## cubic Cs₂LiBiCl₆ [Fm3̄m, No. 225]
PBEsol results
mean atomic volume: 28.8 A^3/atom

## K2S3 [Cmc21], +3% biaxial strain in the (001) plane
PET-OMAD-S (machine-learned potential) results
mean atomic volume: 27.2 A^3/atom
measured: unstrained K2S3 (Cmc21): volume 27.08 Å³/atom (diffraction)

## 3R-MoSSe, uniaxially strained by +1% along [112̄0]
vdW-DF2 results
mean atomic volume: 22.0 A^3/atom

## SiC [P3m1], +0.75% biaxial strain in the (0001) plane
EDIP (force field) results
mean atomic volume: 10.5 A^3/atom
measured: unstrained SiC (R3m): volume 10.33 Å³/atom (diffraction)

## orthorhombic TiGeO₄ [Pmmm, No. 47], uniaxially strained by -1% along [100]
rigid-ion Morse (force field) results
mean atomic volume: 9.9 A^3/atom

## α-cesium chloride, -1.5% isotropic strain within the (001) plane
PBEsol results
mean atomic volume: 33.0 A^3/atom
measured: unstrained CsCl (Pm-3m): volume 35.04 Å³/atom (diffraction)

## rhombohedral ordered AlP₀.₆₂₅As₀.₂₅Sb₀.₁₂₅ [R3m, No. 160]
vdW-DF-C09 results
mean atomic volume: 22.4 A^3/atom

## spinel cadmium indate [Fd3̄m, No. 227], uniaxially strained by +1.5% along [110]
PBE results
mean atomic volume: 14.6 A^3/atom
measured: unstrained CdIn2O4 (Fd-3m): volume 13.75 Å³/atom (diffraction)

## pyrite-type iridium ditelluride, uniaxially strained by +3% along [111]
PBE results
mean atomic volume: 23.6 A^3/atom
measured: unstrained IrTe2 (C2): volume 23.77 Å³/atom (100 K, diffraction)

## Li2Si2O5 [Ccc2]
rigid-ion Morse (force field) results
mean atomic volume: 11.5 A^3/atom
measured: volume 11.23 Å³/atom (293 K, diffraction)

## monoclinic TiNiSi₄ [P2/c, No. 13], at p = 5 GPa
MACE-MPA-0 (machine-learned potential) results
mean atomic volume: 12.6 A^3/atom

## monoclinic SiO₂ (silicon dioxide) [C2/m, No. 12]
LDA results
mean atomic volume: 8.9 A^3/atom
measured: SiO2 (P3221): volume 12.57 Å³/atom (diffraction)

## monoclinic InGaBSb₃ [Cm, No. 8], uniaxially strained by +2% along [010]
PBE results
mean atomic volume: 27.9 A^3/atom

## trigonal MnNiBi₂ [P3̄m1, No. 164]
PBE results
mean atomic volume: 21.7 A^3/atom

## rhombohedral ordered Hf₀.₅Zr₀.₅C [R3̄m, No. 166]
PBE results
mean atomic volume: 12.8 A^3/atom

## hexagonal TaMoS₄ [P6̄m2, No. 187], +3% isotropic strain within the (0001) plane
PBE+D3(BJ) results
mean atomic volume: 19.0 A^3/atom

## tetragonal EuNd₂Se₄ [I4̄2d, No. 122]
PBE+U results
mean atomic volume: 26.3 A^3/atom

## rhombohedral NaLiZrMoO₆ [R3, No. 146]
PET-MAD-S 1.6+D3(BJ) (machine-learned potential) results
mean atomic volume: 11.5 A^3/atom

## hexagonal ordered Ge₀.₅Si₀.₅O₂ [P6₃mc, No. 186]
rigid-ion Morse (force field) results
mean atomic volume: 18.9 A^3/atom

## hexagonal RbC₈ (rubidium graphite) [P6/mmm, No. 191]
PBE results
mean atomic volume: 13.9 A^3/atom

## rhombohedral Al₃V₃N₈ [R3̄m, No. 166], -1.5% isotropic strain within the (0001) plane
PBE results
mean atomic volume: 9.7 A^3/atom

## h-scandium mononitride, uniaxially strained by -1% along [0001]
PBEsol results
mean atomic volume: 13.1 A^3/atom
measured: unstrained ScN (Fm-3m): volume 11.46 Å³/atom (diffraction)

## B2 HfCo
PBE results
remark: not the ground state
mean atomic volume: 15.8 A^3/atom
measured: volume 15.84 Å³/atom (diffraction)

## monoclinic PbCdSn₂S₄ [C2/m, No. 12], -0.75% isotropic strain within the (100) plane
MACE-MPA-0 (machine-learned potential) results
mean atomic volume: 25.2 A^3/atom